Task: estimate the GGA-PBE result for B substituting for C (site 2 of 2) in V4AlC3 MAX phase (P63/mmc) (5.56% B).
Answer: electronic density of states near the Fermi level (within about 0.4 eV) 0.418 states/eV per atom

Task: estimate the r²SCAN result for Nb substituting for Re in BaReO3 (Pm-3m) (25% Nb).
Answer: electronic density of states near the Fermi level (within about 0.4 eV) 0.458 states/eV per atom

Task: estimate the r²SCAN result for TiNb₃Al₂C₂ (P3m1, trigonal).
Answer: electronic density of states near the Fermi level (within about 0.4 eV) 0.343 states/eV per atom

Q: What does r²SCAN give for 2H-BaCoO3 (P63/mmc)?
A: The electronic density of states near the Fermi level (within about 0.4 eV) is 0.378 states/eV per atom, the spin polarization ratio near the Fermi energy is -93.94 % and the max. atomic spin moment ms is 0.796 Bohr magnetons.
In experiments on BaCoO3 (P63/mmc), the ordered moment is 0.53 μB (hexagonal, chains of face-sharing CoO6 octahedra, for Co, neutron powder diffraction).

Task: estimate the DFT-LDA result for a neutral S monovacancy in TaNbSSe₃ (P3m1, trigonal) (supercell of 24 atoms) (remark: doubtful).
Answer: electronic density of states near the Fermi level (within about 0.4 eV) 0.562 states/eV per atom

Task: estimate the GGA-PBEsol result for Fe substituting for Ni in CoNi2Si6 (P-3m1) (12.5% Fe).
Answer: electronic density of states near the Fermi level (within about 0.4 eV) 0.187 states/eV per atom

Task: estimate the vdW-DF-cx result for Pb substituting for Sn in bct Sn (I4/mmm) (12.5% Pb).
Answer: electronic density of states near the Fermi level (within about 0.4 eV) 0.560 states/eV per atom

Q: What does optB88-vdW give for As substituting for Sn (next to 2 Ge and 2 Sn) in Sn2GeSi (Pmm2) (under +0.5% of biaxial strain in the (001) plane ({001} on the underlying tetragonal axes), 25% As)?
A: The electronic density of states near the Fermi level (within about 0.4 eV) is 0.320 states/eV per atom.

Task: estimate the rev-vdW-DF2 result for a neutral Pt vacancy in PtTe (R-3m) (28-atom cell).
Answer: electronic density of states near the Fermi level (within about 0.4 eV) 0.492 states/eV per atom

Task: estimate the WC result for TaWMoP₃ (P3m1, trigonal).
Answer: electronic density of states near the Fermi level (within about 0.4 eV) 0.414 states/eV per atom

Task: estimate the GGA-PBEsol result for TiCu₆Al (Pmm2, orthorhombic).
Answer: electronic density of states near the Fermi level (within about 0.4 eV) 0.466 states/eV per atom

Task: estimate the GGA-PBE result for a neutral Au vacancy (site 1 of 3) in BaTaAu4Al4 (P4mm) (30-atom cell).
Answer: electronic density of states near the Fermi level (within about 0.4 eV) 0.452 states/eV per atom

Q: What does GGA-PBEsol give for SnGe (F-43m)?
A: The electronic density of states near the Fermi level (within about 0.4 eV) is 0.066 states/eV per atom.

Q: What does GGA-PBEsol give for RuO₂ (P4₂/mnm, tetragonal)?
A: The electronic density of states near the Fermi level (within about 0.4 eV) is 0.685 states/eV per atom.

Task: estimate the GGA-PBEsol result for FePtNi₆ (Fm3̄m, cubic).
Answer: electronic density of states near the Fermi level (within about 0.4 eV) 1.196 states/eV per atom, spin polarization ratio near the Fermi energy -53.36 % and max. atomic spin moment ms 2.967 Bohr magnetons

Task: estimate the r²SCAN result for a Pb substitutional on In in Sr₂Pd₂In (C2/c, monoclinic) (25% Pb doping).
Answer: electronic density of states near the Fermi level (within about 0.4 eV) 0.441 states/eV per atom

Task: estimate the optB88-vdW result for NbSn₂S₃Se₃ (P3m1, trigonal).
Answer: electronic density of states near the Fermi level (within about 0.4 eV) 0.243 states/eV per atom

Task: estimate the PBE+rVV10L result for Hf₃VSe₈ (C2/m, monoclinic) (remark: doubtful).
Answer: electronic density of states near the Fermi level (within about 0.4 eV) 0.452 states/eV per atom

Q: What does GGA-PBEsol give for a Sn substitutional on Nb in WC-type NbN (12.5% Sn doping, +0.75% biaxial strain in the (0001) plane)?
A: The electronic density of states near the Fermi level (within about 0.4 eV) is 0.185 states/eV per atom.

Q: What does RPBE give for a Hf substitutional on Ti in TiW (Cmmm, orthorhombic) (25% Hf doping)?
A: The electronic density of states near the Fermi level (within about 0.4 eV) is 1.182 states/eV per atom.

Q: What does LAK give for a P substitutional on Si (next to 4 Si) in Sn₂GeSi₅ (R3m, rhombohedral) (1/20 substitution)?
A: The electronic density of states near the Fermi level (within about 0.4 eV) is 0.110 states/eV per atom.

Q: What does GGA-PBEsol give for Cr₂Ti₂HfZrN₆ (C2, monoclinic)?
A: The electronic density of states near the Fermi level (within about 0.4 eV) is 0.382 states/eV per atom, the spin polarization ratio near the Fermi energy is -8.45 % and the max. atomic spin moment ms is 2.068 Bohr magnetons.

Task: estimate the GGA-PBE result for a neutral As monovacancy in Pb₂Pd₃As (R3̄m, rhombohedral) (supercell of 24 atoms).
Answer: electronic density of states near the Fermi level (within about 0.4 eV) 0.511 states/eV per atom

Task: estimate the r2SCAN+D3(BJ) result for NbSnS₃Se (Cm, monoclinic).
Answer: electronic density of states near the Fermi level (within about 0.4 eV) 0.242 states/eV per atom

Q: What does GGA-PBE give for Hf₂CN (C2/m, monoclinic) (remark: doubtful: the average over energy may be far from the value at the Fermi level itself, and can even change the other way)?
A: The electronic density of states near the Fermi level (within about 0.4 eV) is 0.269 states/eV per atom.

Task: estimate the r²SCAN result for a sheet of SnGeS2Te2.
Answer: electronic density of states near the Fermi level (within about 0.4 eV) 0.271 states/eV per atom

Task: estimate the rev-vdW-DF2 result for Cr₂WMoN₄ (P3m1, trigonal).
Answer: electronic density of states near the Fermi level (within about 0.4 eV) 0.587 states/eV per atom

Task: estimate the TPSS result for Ge₃C (P3m1, trigonal).
Answer: electronic density of states near the Fermi level (within about 0.4 eV) 0.203 states/eV per atom

Q: What does r2SCAN+rVV10 give for a neutral Pd vacancy in PdCu3 (P4/mmm) (under -2% of biaxial strain in the (001) plane, 32-atom cell)?
A: The electronic density of states near the Fermi level (within about 0.4 eV) is 0.301 states/eV per atom.

Task: estimate the GGA-PBEsol result for In₆Ga₄Al₂As₉N₃ (P3m1, trigonal).
Answer: electronic density of states near the Fermi level (within about 0.4 eV) 0.105 states/eV per atom

Q: What does r²SCAN give for a Se substitutional on F in Ta₂F (Fmmm, orthorhombic) (1/12 substitution)?
A: The electronic density of states near the Fermi level (within about 0.4 eV) is 0.631 states/eV per atom.

Task: estimate the RPBE result for Be₄TiV (F4̄3m, cubic).
Answer: electronic density of states near the Fermi level (within about 0.4 eV) 0.591 states/eV per atom, spin polarization ratio near the Fermi energy -38.22 % and max. atomic spin moment ms 1.399 Bohr magnetons